Calculated properties

Crystal; Space group; experimental value; Functional; Result
Ni2Y; Fd-3m; Ni2Y (F-43m): Debye temperature 295 K (polycrystal, calorimetric, Cp/T against T² below 4 K); LDA; "Poisson's ratio from the Hill-averaged bulk and shear moduli 0.330; polycrystalline longitudinal sound velocity 5.239 km/s; v_t (polycrystal) 2.639 km/s; Debye temperature from elastic constants 363.6 K"
zinc-blende SiSn; -; -; LAK; "Poisson's ratio from the Hill-averaged bulk and shear moduli 0.212; calculated Vickers hardness (empirical relation) 6.542 GPa; polycrystalline longitudinal sound velocity 5.252 km/s; v_t (polycrystal) 3.176 km/s; Debye temperature from elastic constants 342.7 K"
zinc-blende GaAs; F-43m; Poisson's ratio 0.244 (isotropic average of measured elastic constants), Vickers hardness 7.5 GPa (sphalerite, 50 g load), longitudinal speed of sound 5.2 km/s (293 K), transverse speed of sound 3.35 km/s (single crystal, 300 K, piezoelectrically active shear mode), Debye temperature 344 K (cubic); r2SCAN; "Poisson's ratio from the Hill-averaged bulk and shear moduli 0.238; calculated Vickers hardness (empirical relation) 6.947 GPa; polycrystalline longitudinal sound velocity 5.035 km/s; v_t (polycrystal) 2.953 km/s; Debye temperature from elastic constants 343.9 K"
carbon; Fd-3m; Poisson's ratio 0.069 (diamond, polycrystal, CVD), Knoop hardness 7000 kgf/mm² (diamond, 298 K), longitudinal speed of sound 18.2 km/s (diamond, 298 K), transverse speed of sound 12.8 km/s (diamond), Debye temperature 1860 K (diamond, approximate value); PBE; "Poisson's ratio from the Hill-averaged bulk and shear moduli 0.072; calculated Vickers hardness (empirical relation) 78.17 GPa; polycrystalline longitudinal sound velocity 17.91 km/s; v_t (polycrystal) 12.16 km/s; Debye temperature from elastic constants 2211 K"
HfIr2 intermetallic; Fd-3m; -; PBEsol; "Poisson's ratio from the Hill-averaged bulk and shear moduli 0.286; polycrystalline longitudinal sound velocity 4.956 km/s; v_t (polycrystal) 2.714 km/s; Debye temperature from elastic constants 355.0 K"
B20 ruthenium monosilicide; -; -; r2SCAN; "Poisson's ratio from the Hill-averaged bulk and shear moduli 0.284; polycrystalline longitudinal sound velocity 6.745 km/s; v_t (polycrystal) 3.703 km/s; Debye temperature from elastic constants 521.7 K"
diamond-cubic germanium; Fd-3m; Poisson's ratio 0.28, microindentation hardness 7.644 GPa, longitudinal speed of sound 5.18 km/s (293 K), transverse speed of sound 3.207 km/s (cubic, 0 K), Debye temperature 370 K (diamond, 0 K); LAK; "Poisson's ratio from the Hill-averaged bulk and shear moduli 0.172; calculated Vickers hardness (empirical relation) 7.985 GPa; polycrystalline longitudinal sound velocity 5.187 km/s; v_t (polycrystal) 3.264 km/s; Debye temperature from elastic constants 369.3 K"
zinc-blende SiGe; -; -; LDA; "Poisson's ratio from the Hill-averaged bulk and shear moduli 0.222; calculated Vickers hardness (empirical relation) 8.693 GPa; polycrystalline longitudinal sound velocity 6.375 km/s; v_t (polycrystal) 3.812 km/s; Debye temperature from elastic constants 454.4 K"
cubic ZrO2; Fm-3m; "Poisson's ratio 0.31 (cubic, 298 K); ZrO2 (phase not stated): longitudinal speed of sound 7020 m/s (ceramic, sample density 5.70 g/cm3), transverse speed of sound 3660 m/s (ceramic, sample density 5.70 g/cm3)"; LAK; "Poisson's ratio from the Hill-averaged bulk and shear moduli 0.306; polycrystalline longitudinal sound velocity 8.056 km/s; v_t (polycrystal) 4.259 km/s; Debye temperature from elastic constants 631.7 K"
cubic indium monophosphide; F-43m; Poisson's ratio 0.36, Knoop hardness 535 kgf/mm² (sphalerite, H15 load), longitudinal speed of sound 5.13 km/s (zincblende, 300 K), transverse speed of sound 3.103 km/s (zincblende, 300 K, one of two shear modes), Debye temperature 321 K; PBEsol; "Poisson's ratio from the Hill-averaged bulk and shear moduli 0.293; calculated Vickers hardness (empirical relation) 4.873 GPa; polycrystalline longitudinal sound velocity 4.801 km/s; v_t (polycrystal) 2.599 km/s; Debye temperature from elastic constants 294.0 K"
potassium iodide; Fm-3m; Poisson's ratio 0.3, longitudinal speed of sound 2.57 km/s (298 K), transverse speed of sound 1.371 km/s (NaCl structure, polycrystal, derived from elastic constants and density, VRH average), Debye temperature 132 K (cubic); LDA; "Poisson's ratio from the Hill-averaged bulk and shear moduli 0.305; polycrystalline longitudinal sound velocity 2.754 km/s; v_t (polycrystal) 1.460 km/s; Debye temperature from elastic constants 142.9 K"
vacancy-ordered double perovskite Rb2PtBr6; Fm-3m; -; PBEsol; "Poisson's ratio from the Hill-averaged bulk and shear moduli 0.276; polycrystalline longitudinal sound velocity 2.138 km/s; v_t (polycrystal) 1.189 km/s; Debye temperature from elastic constants 125.4 K"
NaCl-type silver monoiodide; -; "AgI (phase not stated): longitudinal speed of sound 2.29 km/s (298 K), transverse speed of sound 0.88 km/s (298 K), Debye temperature 134 K; AgI (β, P63mc): Poisson's ratio 0.4"; GFN1-xTB (tight binding); "Poisson's ratio from the Hill-averaged bulk and shear moduli 0.370; polycrystalline longitudinal sound velocity 3.478 km/s; v_t (polycrystal) 1.578 km/s; Debye temperature from elastic constants 172.6 K"
Mg3GaC; Pm-3m; -; PBE; "Poisson's ratio from the Hill-averaged bulk and shear moduli 0.218; polycrystalline longitudinal sound velocity 6.423 km/s; v_t (polycrystal) 3.855 km/s; Debye temperature from elastic constants 489.1 K"
zinc-blende aluminium nitride; -; "AlN (P63mc): Poisson's ratio 0.237 (ceramic, sintered, 4-6 um grains, 1-2% voids), Knoop hardness 1200 kgf/mm² (ceramic, 100 g load), longitudinal speed of sound 10400 m/s (single crystal, thickness extensional mode); AlN (wurtzite, P63mc): transverse speed of sound 6333 m/s, or 6.333 km/s, Debye temperature 950 K (0 K, calorimetric)"; PBEsol; "Poisson's ratio from the Hill-averaged bulk and shear moduli 0.253; calculated Vickers hardness (empirical relation) 17.94 GPa; polycrystalline longitudinal sound velocity 10.51 km/s; v_t (polycrystal) 6.050 km/s; Debye temperature from elastic constants 913.9 K"
K2PtCl6-type rubidium hexachlorotitanate(IV); -; -; BLYP; "Poisson's ratio from the Hill-averaged bulk and shear moduli 0.293; polycrystalline longitudinal sound velocity 2.745 km/s; v_t (polycrystal) 1.486 km/s; Debye temperature from elastic constants 156.4 K"